| compound | symmetry | case | lab value | theory | remark | result |
|---|---|---|---|---|---|---|
| Pd2Pt7AuAg | Cm | - | - | r2SCAN | - | lattice constant a 14.40 Å; b-axis lattice constant 3.913 Å; unit cell dimension c 6.274 Å; volumetric mass density 18.25 g/cm^3; average distance from each atom to its closest neighbor 2.757 Å; lattice angle β of the conventional cell 104.2 deg |
| Ta2Co7 | C2/m | fixed Hf2Co7 cell | - | HSEsol | - | calculated band-gap energy 0.00 eV |
| Ta5Fe | P4/mmm | - | - | r2SCAN | - | N(E) within ~0.2 eV of EF 0.851 states/eV per atom; spin polarisation near the Fermi level 4.83 %; VRH shear modulus G 67.61 GPa; Hill-averaged Young's modulus 182.4 GPa; C11 285.9 GPa; C12 160.3 GPa |
| LaIrGa2 | Cmcm | - | - | r2SCAN+SOC | - | calculated band-gap energy 0.00 eV |
| A15 Cr3Rh | - | shear strain of +1.5% between the [110] and [001] directions | - | HSE06 | - | N(E) within ~0.2 eV of EF 0.797 states/eV per atom; E_strain 0.362 meV per atom; shear stress component 0.811 GPa |
| ordered MoSe1.5Te0.5 | R3m | - | - | rVV10 | - | mh* (harmonic average over directions) 1.189 m_0 |
| Ba2BiTaO6 | C2/m | +3% isotropic strain within the (010) plane | - | MACE-MPA-0 (machine-learned potential) | - | cell volume per atom 16.9 A^3/atom |
| Nb4GaC2 | R-3m | - | - | PET-MAD-S 1.6 (machine-learned potential) | - | lowest optical phonon frequency at Γ (imaginary shown as negative) 57.40 cm^-1 |
| Ta2MnPd9 | P4/mmm | - | - | r2SCAN | - | K0 198 GPa |
| ordered Cd0.5Zn0.5PbO2 | Imm2 | - | - | TASK | - | calculated band-gap energy 2.49 eV |
| PtPd | Pmmn | - | - | r2SCAN | - | cell volume per atom 15.1 A^3/atom |
| Nb3Ga2 | P4/mbm | - | volume 16.77 Å³/atom (diffraction) | PBEsol | - | cell volume per atom 16.4 A^3/atom |
| C6H2Cl2O4 | P21/c | - | - | r2SCAN+D3(BJ) | - | effective mass of electrons 3.20 m_0 |
| ordered ScGa2Al0.5In0.5O6 | C2 | under uniaxial strain of -1% in the [100] direction | - | DD-r2SCANH | - | calculated minimum direct energy gap 5.643 eV |
| ordered K0.5Li0.5NbS3 | R3 | - | - | LDA | - | calculated band-gap energy 1.19 eV |
| K5AuAs2 | R-3m | - | - | r2SCAN | - | VRH shear modulus G 8.30 GPa; Hill-averaged Young's modulus 22.00 GPa; C11 37.59 GPa; C12 18.19 GPa; C13 6.13 GPa |
| Pb4GeS2Se3 | R-3m | - | - | r2SCAN | doubtful | effective mass of electrons 0.15 m_0 |
| ordered In0.75Al0.25P0.75Sb0.25 | Pm | - | - | HSE03 | - | calculated minimum direct energy gap 0.387 eV |
| Al5N2PAs2 | R3m | R3m ordering, 30% unlike pairs | - | SCAN+rVV10 | doubtful: it includes the strain energy of another functional's geometry | formation enthalpy -0.65 eV/atom |
| KRuO3 | R-3 | +4.5% isotropic strain within the (0001) plane | - | r2SCAN | doubtful | E_strain 50.66 meV per atom |
| BaSnF6 | Fm-3m | +1.6% biaxial strain in the (111) plane | - | PET-MAD-S 1.6+D3(BJ) (machine-learned potential) | - | cell volume per atom 23.9 A^3/atom |
| GaAsO4 | P21/c | - | GaAsO4 (P3121): volume 13.61 Å³/atom (173 K, diffraction) | rSCAN | - | cell volume per atom 9.5 A^3/atom |
| SrAuBi | P63/mmc | - | - | SCAN | - | formation enthalpy -0.91 eV/atom |
| CoPtNi2Al4 | I4mm | - | - | r2SCAN | - | cell volume per atom 12.3 A^3/atom |